{"formula": "SnPbSi2CGe3", "sg": "Pmm2", "case": "1 + 1 superlattice", "xc": "MACE-MPA-0 (machine-learned potential)", "bulk modulus [GPa]": 46}
{"formula": "Ba2Bi", "sg": "I4/mmm", "xc": "DFT (PBEsol)", "formation energy [eV/atom]": -0.83}
{"formula": "ordered Hf0.5Zr0.5Cl4", "sg": "P-1", "case": "2 + 2 superlattice", "xc": "PBE+D3(BJ)", "theoretical band gap [eV]": 3.61}
{"formula": "TaSeS", "sg": "R3m", "case": "2 + 2 superlattice", "xc": "PBE+D3(BJ)", "volume [Å³/atom]": 19.8}
{"formula": "Ta2CN", "sg": "P-6m2", "case": "2 + 2 superlattice", "xc": "DFT (PBE)", "density [g/cm³]": 14.29, "mean distance to the nearest neighbour [Å]": 2.233, "lattice constant a [Å]": 3.004, "lattice constant c [Å]": 11.54, "mean distance from N to its 6 nearest neighbours [Å]": 2.262, "mean distance from C to its 6 nearest neighbours [Å]": 2.249}
{"formula": "InTe (indium monotelluride)", "case": "two-dimensional crystal, two layers, parallel, Te over Te", "xc": "r2SCAN meta-GGA", "ionization energy [eV]": 5.43}
{"formula": "Ga2TeSe", "case": "sheet, two layers, turned 180°, Te over Ga", "xc": "DFT-LDA", "binding energy of the two layers [J/m²]": 0.183}
{"formula": "SnS2", "case": "sheet, two layers, parallel, S over S", "xc": "DFT-LDA", "ionization energy [eV]": 6.90}
{"formula": "FeCoPtNi", "sg": "P4/mmm", "xc": "PET-OMat-S (machine-learned potential)", "volume [Å³/atom]": 12.4}
{"formula": "TiPdPtNiSi4", "sg": "Pm", "case": "1 + 1 superlattice", "xc": "DFT (PBE)", "mean distance from Pt to its 10 nearest neighbours [Å]": 2.681, "mean distance from Pd to its 10 nearest neighbours [Å]": 2.661}
{"formula": "NiPd", "sg": "P-6m2", "case": "3 + 3 superlattice", "xc": "PET-OMat-S (machine-learned potential)", "volume [Å³/atom]": 13.3}
{"formula": "GaAs (gallium(III) arsenide)", "sg": "R-3m", "xc": "DFT (PBE)", "density [g/cm³]": 4.978, "mean distance to the nearest neighbour [Å]": 2.491, "lattice constant a [Å]": 4.071, "lattice constant c [Å]": 20.17, "mean distance from As to its 4 nearest neighbours [Å]": 2.500, "measured": "GaAs (F-43m): density 5.3169 g/cm³ (single crystal, 298 K)"}
{"formula": "Bi2FeRuO6", "sg": "R3", "case": "1 + 1 superlattice", "xc": "DFT (PBEsol)", "volume [Å³/atom]": 12.1}
{"formula": "BaSrPt2As2", "sg": "P-3m1", "case": "1 + 1 superlattice", "xc": "r2SCAN meta-GGA", "remark": "doubtful: it includes the strain energy of another functional's geometry", "formation energy [eV/atom]": -1.12}
{"formula": "GaSb (gallium antimonide)", "case": "two-dimensional crystal, two layers, turned 180°, Sb over Ga", "xc": "r2SCAN+D3(BJ)", "density of states within about 0.2 eV of the Fermi level [states/eV per atom]": 0.387, "binding energy of the two layers [J/m²]": 0.424}
{"formula": "Nb2CN", "sg": "P-6m2", "case": "4 + 4 superlattice", "xc": "r2SCAN meta-GGA", "density [g/cm³]": 7.851, "mean distance to the nearest neighbour [Å]": 2.229, "lattice constant a [Å]": 3.005, "lattice constant c [Å]": 22.92, "mean distance from N to its 6 nearest neighbours [Å]": 2.251, "mean distance from C to its 6 nearest neighbours [Å]": 2.249}
{"formula": "CsTaS3", "sg": "P63mc", "xc": "DFT (PBEsol)", "volume [Å³/atom]": 27.0}
{"formula": "SiGeO4", "sg": "Pmma", "case": "2 + 2 superlattice", "xc": "DFT (PBEsol)", "theoretical band gap [eV]": 4.02}
{"formula": "HfSSe", "case": "two-dimensional crystal", "xc": "DFT (PBEsol)", "theoretical smallest direct gap [eV]": 1.435}
{"formula": "AlBN2", "sg": "P3m1", "xc": "RPBE", "formation energy [eV/atom]": -0.77}
{"formula": "MnSSe", "sg": "P2/m", "xc": "rev-vdW-DF2", "formation energy [eV/atom]": -0.57}
{"formula": "FeNiB2", "sg": "Pmn21", "xc": "DFT (PBEsol)", "density of states within about 0.4 eV of the Fermi level [states/eV per atom]": 0.491}
{"formula": "BNbO4", "sg": "I41/amd", "xc": "DFT (PBEsol)", "volume [Å³/atom]": 8.8, "measured": "volume 8.81 Å³/atom (diffraction)"}
{"formula": "LaLu2AlO6", "sg": "R3", "xc": "DFT (PBE)", "remark": "doubtful: it includes the strain energy of another functional's geometry", "formation energy [eV/atom]": -3.18}